r2SCAN+rVV10 predicts that the (100) face of tin(IV) selenide (SnSe2) (P2/m) has a surface energy σ of 0.2 J m-2.

r²SCAN gives lutetium germanide (LuGe2) (I41/amd) a mean atomic volume of 20 Å^3/atom.

HSE06+D3 gives W2KO4F5 (C2/c) a net magnetic moment μ of 0.0 μ_B/atom.

r2SCAN+rVV10 gives strontium cadmium arsenide (SrCd2As2) (Pnma) a theoretical bandgap energy of 0.4 eV.

HSE predicts that Mg4Po3Se (I-42m) has a theoretical bandgap energy of 2.0 eV.

r²SCAN predicts that the (001) face of lutetium cobalt phosphide (LuCo2P2) (I4/mmm) has a work function of 3.0 eV.

G₀W₀@r2SCAN (with r2SCAN's spin-orbit coupling added) gives GaOF (Pmmn) a theoretical min. direct gap (G0W0, incl. SOC) of 5.76 eV and a theoretical minimum direct gap minus fundamental gap from G0W0 with spin-orbit coupling of 0.00 eV.

r²SCAN gives the (001) face of silver mercury sulfide (Ag48HgS23) (Amm2) a surface energy σ of 0.3 J m-2.

an optimally tuned hybrid with spin-orbit coupling predicts that NbW2S5Cl (R3m) has a theoretical bandgap energy of 0.8 eV.

r²SCAN gives HfTiNbSnB5 (P-6m2) an E_form of -0.8 eV atom⁻¹.

r2SCAN+rVV10 gives the (100) surface of Ga11AlO18 (Cm) a surface energy σ of 0.9 J m-2.

r²SCAN gives Ca3Au4Ga7 (Immm) a bulk modulus B of 73 GPa.

r²SCAN gives Y7Mg22 (R3m) a crystal density of 2.61 g cm⁻³, a cohesive energy per atom of 2.33 eV atom⁻¹ and a DOS(E_F) of 0.696 per eV per atom.

r²SCAN gives Ba4AgTa3O12 (Im-3m) a crystal density of 7.93 g cm⁻³, an energy above the convex hull of competing phases of 82 meV/atom and a cohesive energy per atom of 6.44 eV atom⁻¹.

HSE predicts that barium bismuth oxide (Ba5Bi7O18) (P1) has a theoretical bandgap energy of 0.5 eV.

r2SCAN+rVV10 predicts that Al2HgSiAs4 (I212121) has an E_form of -0.3 eV atom⁻¹.

HSE predicts that potassium barium bismuth iodide (KBa2BiI2) (R-3m) has a theoretical bandgap energy of 1.7 eV.

DFT-LDA predicts that the (133) face of Mo-Ir-Pt compound MoIrPt7 (Fmm2) has a surface energy σ of 2.3 J m-2.

r²SCAN predicts that titanium iridium tin telluride (Ti2Ir2SnTe) (P-4m2) has a crystal density of 10.39 g cm⁻³, an energy above the convex hull of competing phases of -34 meV/atom and a cohesive energy per atom of 5.66 eV atom⁻¹.

r²SCAN gives the Nb-Ni-Sn compound Nb5Ni6Sn6 (Cm) a bulk modulus B of 141 GPa.

r2SCAN+rVV10 predicts that 2H-BaMnO3 (P63/mmc) has a maximum local magnetic moment of 2.38 μB, a magnetic polarization J of 0.00 T and an energy by which FM order is favored over the best competing order of -168 meV per magnetic atom. In the lab, it shows an ordered moment of 1.31 μB (for Mn, 1.7 K, neutron powder diffraction).

r2SCAN+rVV10 gives Mo2TaTe5I (Pmmn) (orbitals: I Mo Ta Te) a contribution of tantalum d orbitals to the top of the valence band of an isolated single layer of 29 %, a Te s-projected share of the highest occupied states of the isolated monolayer of 0.00 %, a proportion of tellurium p states at the top of the valence band of a free-standing single layer of 11 %, an I s-projected share of the lowest unoccupied states of the isolated monolayer of 0.00 %, an I p-orbital character of the CBM in the freestanding monolayer of 0.00 % and a Mo s-projected share of the lowest unoccupied states of the isolated monolayer of 4 %.

r²SCAN predicts that the (111) surface of full-Heusler Fe2NbAl (Fm-3m) (no spin) (remark: may be polar) has a surface energy σ of 3.5 J m-2.

r²SCAN gives manganese nickel silicide (Mn2Ni3Si) (P63/mmc) an E_form of -0.4 eV atom⁻¹.

r²SCAN predicts that IrV2O6 (P42/mnm) has an E_form of -2.1 eV atom⁻¹.

r²SCAN predicts that RbInO2 (C2/c) has a mean atomic volume of 29 Å^3/atom.

r²SCAN gives Sc2AsSe (R-3m) a net magnetic moment μ of 0.0 μ_B/atom.

r²SCAN predicts that protactinium iron phosphide (PaFe4P12) (Im-3) has a theoretical bandgap energy of 0.2 eV.

r²SCAN predicts that the Ca-Y-Ni-Ir compound Ca2Y3Ni10Ir2 (Imm2) has a crystal density of 8.08 g cm⁻³, an energy above the convex hull of competing phases of 61 meV/atom, a cohesive energy per atom of 4.86 eV atom⁻¹ and a DOS(E_F) of 0.76 per eV per atom.

r²SCAN gives Sr3BaN2Br2 (R-3m) a G-modulus of 27 GPa and a modulus of elasticity of 67 GPa.

r²SCAN predicts that the (001) face of niobium vanadium nitride (Nb2V2N5) (I41/a) has a surface energy σ of 1.1 J m-2.

r²SCAN predicts that Ti5C3O2 (C2/m) has a mean atomic volume of 10 Å^3/atom.